Measurements on unstrained ScPO4 (I41/amd) find a band gap of 7.2 eV.
Q: What does HSEsol give for scandium orthophosphate (ScPO4) in Cmmm, orthorhombic (using the ScSbO4 cell parameters)?
A: The theoretical bandgap is 1.69 eV.

Q: What does PET-OMat-S (machine-learned potential) give for ordered Ge0.625Si0.375 in Cm, monoclinic (-2% biaxial strain parallel to (010)) (remark: without LO-TO splitting)?
A: The ω_max(Γ) is 410 cm^-1.

Task: estimate the SOGGA result for AlGa2BN4 in P-42m, tetragonal (-0.75% biaxial strain parallel to (001)).
Answer: strain energy E_s 1.233 meV/atom and direction-averaged in-plane stress σ_ip (positive for tension) -2.669 GPa

Q: What does GGA-PBEsol give for CdSb2 in Pna21, orthorhombic?
A: The hole effective mass (harmonic mean over directions) is 0.330 m_e, the G_Hill is 15.80 GPa, the VRH Young's modulus is 41.66 GPa, the Poisson's ratio (Hill) is 0.318 and the longitudinal wave speed c_L in a polycrystal is 3.247 km/s.

Q: What does GGA-PBEsol give for IrTa2 in I4/mcm, tetragonal?
A: The bulk modulus K is 259 GPa.

Task: estimate the SOGGA result for ordered K1.5Na0.5Mo0.5W0.5O4 in P3m1, trigonal (uniaxial [11-20] strain of +1%) (remark: doubtful: the cells may differ in a second way, such as a distortion that only some of them made, so their differences needn't come from the stated change).
Answer: strain energy E_s -0.052 meV/atom and σ (uniaxial, tension positive) 0.258 GPa

Task: estimate the r²SCAN result for In3GaP3As in Pm (-2.25% biaxial strain in the (001) plane).
Answer: strain energy E_s 11.11 meV/atom and direction-averaged in-plane stress σ_ip (positive for tension) -3.218 GPa

Task: estimate the r2SCAN+D3(BJ)-ATM result for AgMgCl3 in R-3, rhombohedral (+1.5% biaxial strain parallel to (0001)).
Answer: strain energy E_s 1.950 meV/atom and direction-averaged in-plane stress σ_ip (positive for tension) 0.961 GPa

Task: estimate the PET-OMat-S (machine-learned potential) result for Sr2ZrMnO6 in Fm-3m (remark: not the ground state).
Answer: cell volume per atom 12.8 Å3/atom

Task: estimate the PET-OMat-S (machine-learned potential) result for RuLa2Ca2 in P4/mmm, tetragonal.
Answer: elastic constant C44 13.53 GPa, Poisson's ratio (Hill) 0.315, longitudinal wave speed c_L in a polycrystal 3.601 km/s, shear sound speed (polycrystalline) 1.871 km/s and elastic-constant Debye temperature T_D 189.3 K

Task: estimate the MEAM (force field) result for 27R-silicon carbide (uniaxial [1-100] strain of -3%).
Answer: strain energy E_s 10.59 meV/atom and σ (uniaxial, tension positive) -10.77 GPa

As measured, unstrained WSi2 (I4/mmm) has a volume of 13.48 Å³/atom (diffraction).
Q: What does r²SCAN give for hexagonal tungsten disilicide (uniaxial [1-100] strain of +0.5%)?
A: The cell volume per atom is 13.4 Å3/atom.